Calculated properties

According to GGA-PBEsol, ilmenite NaBiO3 (space group R-3) (at 6 GPa) has a volume of 14 Å^3/atom. Measurements on NaBiO3 (R-3) at ambient pressure find a volume of 14.30 Å³/atom (diffraction).